DFT results

ferruccite (NaBF4) (Cmcm) | PET-MAD-S 1.6 (machine-learned potential) | cell volume per atom: 12 Å³ per atom [experiment: volume 12.11 Å³/atom (diffraction)]
rhombohedral Ga7CCl12 (R-3), at 8 GPa | SevenNet-0 (machine-learned potential) | cell volume per atom: 19 Å³ per atom
InP | PBEsol+D3 | cell volume per atom: 25 Å³ per atom [experiment: volume 25.27 Å³/atom (diffraction)]
InGa3O6 (R3), +1.2% uniaxial strain along [0001] | GFN1-xTB (tight binding) | cell volume per atom: 11 Å³ per atom
cubic Ag4NiF7 (F-43m) | PBE+U | cell volume per atom: 18 Å³ per atom
rhombohedral InB3N2As2 (R3m) | PET-OMat-S (machine-learned potential) | cell volume per atom: 13 Å³ per atom
hexagonal CaGe2 (P6/mmm) | r²SCAN | cell volume per atom: 23 Å³ per atom
rock-salt InAs (Fm-3m) | GGA-PBEsol | cell volume per atom: 23 Å³ per atom [experiment: InAs (F-43m): volume 27.79 Å³/atom (diffraction)]
orthorhombic ordered Hf0.4Ti0.6N (Immm), +1.5% biaxial strain in the (010) plane | GGA-PBEsol | cell volume per atom: 10 Å³ per atom
orthorhombic K4HfCO6 (Imm2) | r²SCAN | cell volume per atom: 18 Å³ per atom
Na2TaNbO6 (R3) | MACE-MPA-0 (machine-learned potential) | cell volume per atom: 12 Å³ per atom
monoclinic ZrTaNbN3 (C2/c), -0.5% uniaxial strain along [001] | LDA | cell volume per atom: 11 Å³ per atom
rhombohedral Li2ZrMoO6 (R3) | PET-OMAD-S (machine-learned potential) | cell volume per atom: 11 Å³ per atom
orthorhombic ordered Si0.5Ge0.5 (Imm2) | PET-MAD-S 1.6 (machine-learned potential) | cell volume per atom: 21 Å³ per atom
tetragonal ZrSnTe4 (I-4) | LDA | cell volume per atom: 35 Å³ per atom
orthorhombic TaNb2C3 (Cmmm) | MACE-MPA-0 (machine-learned potential) | cell volume per atom: 11 Å³ per atom
orthorhombic tridymite (SiO2) (C2221), -0.75% biaxial strain in the (001) plane | rigid-ion Morse (force field) | cell volume per atom: 15 Å³ per atom [experiment: unstrained SiO2 (C2221): volume 15.08 Å³/atom (diffraction)]
tetragonal LuNi2B2C (I4/mmm) | GGA-PBE | cell volume per atom: 11 Å³ per atom
hexagonal ZnTe (P63/mmc) | MACE-MPA-0 (machine-learned potential) | cell volume per atom: 24 Å³ per atom [experiment: ZnTe (F-43m): volume 28.22 Å³/atom (diffraction)]
hexagonal Be (P63/mmc) | GGA-PBEsol | cell volume per atom: 8 Å³ per atom [experiment: volume 8.11 Å³/atom (diffraction)]
orthorhombic NiCoB (Fmmm) | PET-OMat-S (machine-learned potential) | cell volume per atom: 9 Å³ per atom
orthorhombic ordered Ga0.25In0.75Sb (Amm2), +3.6% uniaxial strain along [010] | GGA-PBEsol | cell volume per atom: 34 Å³ per atom
CsCl-type LiPb | PBE+D3(BJ) | cell volume per atom: 22 Å³ per atom [experiment: volume 21.84 Å³/atom (diffraction)]
monoclinic ordered Hf0.5Zr0.5Se2 (C2/m), +0.5% biaxial strain in the (100) plane | PET-OMat-S+D3(BJ) (machine-learned potential) | cell volume per atom: 25 Å³ per atom